According to GGA-PBEsol, the (100) surface of WGeSi in P4/nmm (11.4 Å film) has a work function φ of 4.9 eV.
According to DFT-LDA, Bi8Te5Se in P2/m (remark: doubtful: it includes the strain energy of another functional's geometry) has a Bi4Te3–Bi4Se3 mixing energy (R-3m endmembers as reference) of -0.290 meV/atom.
According to GGA-PBEsol, the (11-20) surface of TiTaCN in R3m (7.7 Å film) has a nearest-neighbor distance averaged over all atoms of 2.067 Å, a height difference between the highest and lowest nuclei in the film of 6.200 Å and a shortest nearest-neighbor distance of 1.993 Å.
At the PET-OMAD-S (machine-learned potential) level, iridium-site copper in L12 Ir3Hf (site fraction 1/24) shows a substitution energy E_sub of 0.6 eV.
At the LAK level, Al4CuTi in I-4m2 shows an electronic density of states near the Fermi level (within about 0.4 eV) of 0.390 states/eV per atom.
At the GGA-PBE level, a (110) slab of Ti2CN in P4/mmm (film 10.6 angstroms in thickness) (remark: doubtful: it includes the strain energy of another functional's geometry) shows a γ_surf of 1.4 J m-2.
At the DFT-LDA level, a neutral selenium vacancy (next to 3 Hg and 1 Mg) in HgMgSe2 in P3m1 (supercell of 36 atoms) shows an average outward movement of the atoms coordinating the defect site of -0.192 Å and a displacement d_max of the most displaced host atom of 1.310 Å.
According to GGA-PBEsol, a (11-20) slab of Zn4CdS5 in R3m (film 7.7 angstroms in thickness) has an electron affinity (EA) of 3.8 eV.
At the PBE+D3 level, tetragonal GeO2 (biaxially strained by -2% in the (001) plane) shows a calculated largest E_g near the Fermi energy of 1.357 eV and a calculated energy gap between occupied and unoccupied states of 1.357 eV. In the lab, unstrained GeO2 (rutile, P42/mnm) shows a band gap of 4.68 eV (10 K, optical absorption).
According to HSE06@PBE, Mo3WS6Se2 in Cm has a calculated largest E_g near the Fermi energy of 1.354 eV and a calculated energy gap between occupied and unoccupied states of 1.354 eV.
According to GGA-PBEsol, the (11-20) surface of Li2TaNbO6 in R-3 (5.2 Å film) has a γ_surf of 0.9 J m-2.
According to HSE06@PBE, a (010) slab of ZnSiPAs in Cc (film 11.6 angstroms in thickness) has an ionization energy of 5.8 eV.
At the GGA-PBEsol level, NaLiAu2Ge2 in Imm2 shows an electronic density of states near the Fermi level (within about 0.4 eV) of 0.267 states/eV per atom.
At the GGA-PBEsol level, MoTa2Si6 in C222 shows a Θ_D (elastic) of 587.9 K.
According to PET-OMAD-S (machine-learned potential), In4Sb3P in P-43m has a K_0 of 47 GPa.
According to GGA-PBEsol, a neutral tin vacancy in SnHfO4 in Cmmm (vs. pure elements, 24 atoms/cell) has a defect formation enthalpy ΔH_f of 12.2 eV.
At the SevenNet-0 (machine-learned potential) level, Fe2S3 in R-3c shows a ΔE_f of -0.4 eV atom⁻¹.
According to r²SCAN, a neutral indium-on-arsenic antisite in Ga2In2P3As in R3m (supercell of 32 atoms) (remark: doubtful) has a total spin magnetic moment of the cell of 0.223 μ_B and a maximum atom-resolved spin moment of 0.040 μ_B.
According to r²SCAN, TaAg2CuS2Te2 in Cmm2 (remark: doubtful: it includes the strain energy of another functional's geometry) has a Cu3TaS2Te2–Ag3TaS2Te2 mixing energy (Cmm2 endmembers as reference) of -10.51 meV/atom.
According to rev-vdW-DF2, CdPSe3 in R-3 has a calculated energy gap of 1.1 eV. Experiment gives it a band gap of 2.29 eV.
At the GGA-PBEsol level, Be6P2BiAs in Fmm2 shows an electronic density of states near the Fermi level (within about 0.4 eV) of 0.076 states/eV per atom.
According to GGA-PBE, a (11-20) slab of BiNaSSe in R3m (film 8.2 angstroms in thickness) has an ionization energy of 4.8 eV.
At the DFT-LDA level, a (100) slab of InYN2 in P4/nmm (film 8.6 angstroms in thickness) shows a work function φ of 4.1 eV.
At the r²SCAN level, Zr2HfN3 in P-3m1 shows an electronic density of states near the Fermi level (within about 0.4 eV) of 0.316 states/eV per atom.